Computed values

We ran PBE+D3(BJ) on Mo₂PTe₂ (R3̄m, rhombohedral) and found that its volume is 20.9 A^3/atom.
We ran DFT-PBEsol on zinc-blende ZnS (under biaxial strain of +1.6% in the (001) plane) and found that its volume is 19.5 A^3/atom. In experiments on unstrained ZnS (F-43m), the volume is 19.09 Å³/atom (diffraction).
We ran DFT-PBEsol on Zn₆SSe₅ (R3, rhombohedral) and found that its volume is 21.8 A^3/atom.
When Cu₂InScO₄ (P3̄1m, trigonal) is calculated with DFT-PBE, the volume is 13.7 A^3/atom.
We ran DFT-PBEsol on GaAlP2 (R3m) (-1.2% biaxial strain in the (0001) plane) and found that its volume is 19.9 A^3/atom.
When Ge₂STe (Cm, monoclinic) (uniaxial [100] strain of -2.4%) is calculated with DFT-PBEsol, the volume is 22.3 A^3/atom.
We ran SevenNet-l3i5 (machine-learned potential) on AuCuCl2 (P4/mmm) (remark: doubtful: it relaxed to a cell whose proportions differ from the given one's by over 8%) and found that its volume is 29.1 A^3/atom.
We ran DFT-PBE on InGa2N2Sb (P3m1) and found that its volume is 17.7 A^3/atom.
When La₂YLuO₆ (Pm, monoclinic) (under biaxial strain of -1.6% in the (100) plane) is calculated with PET-OMat-S (machine-learned potential), the volume is 14.7 A^3/atom.
We ran DFT (r2SCAN) on cubic KBH₄ (F4̄3m, cubic) (uniaxial [110] strain of +2%) and found that its volume is 12.2 A^3/atom. Measurements on unstrained KBH4 (P42/nmc) find a volume of 12.01 Å³/atom (diffraction).
When Sb3B5N8 (Pmm2) is calculated with rev-vdW-DF2, the volume is 13.2 A^3/atom.
When KLaTi2O6 (P4/mmm) is calculated with DFT-PBEsol, the volume is 11.8 A^3/atom.
We ran rev-vdW-DF2 on AgCu₂Sb (F4̄3m, cubic) and found that its volume is 17.5 A^3/atom.
When Nb₂MoRu₉ (P4/mmm, tetragonal) is calculated with DFT-PBEsol, the volume is 14.2 A^3/atom.
We ran WC on NiCu₅Al₂ (R3̄m, rhombohedral) and found that its volume is 11.9 A^3/atom.
When Mg₂Cd₂SSeTe₂ (Pmm2, orthorhombic) is calculated with DFT-PBE, the volume is 30.4 A^3/atom.
We ran SevenNet-l3i5 (machine-learned potential) on VN (P4/nmm, tetragonal) and found that its volume is 8.7 A^3/atom. In the lab, VN (Fm-3m) shows a volume of 8.77 Å³/atom (diffraction).
When MgZn₂Te₃ (P4̄m2, tetragonal) is calculated with PET-MAD-S 1.6 (machine-learned potential), the volume is 30.1 A^3/atom.
When B1 MgO is calculated with DFT (LDA), the volume is 9.0 A^3/atom. When MgO (Fm-3m) is measured, the volume is 9.34 Å³/atom (diffraction).
We ran DFT-PBEsol on Mo₃Fe₃Sn₂ (Amm2, orthorhombic) (uniaxial [001] strain of -2.4%) and found that its volume is 15.0 A^3/atom.
We ran EAM (force field) on D03 Fe₃Ni (under 3 GPa) and found that its volume is 11.5 A^3/atom.
When C14 Fe₂Nb is calculated with SevenNet-l3i5 (machine-learned potential), the volume is 13.0 A^3/atom.
When IrRhCu₆ (P6̄m2, hexagonal) is calculated with DFT (r2SCAN), the volume is 12.2 A^3/atom.
We ran DFT (r2SCAN) on HfZr₃S₈ (Amm2, orthorhombic) and found that its volume is 20.7 A^3/atom.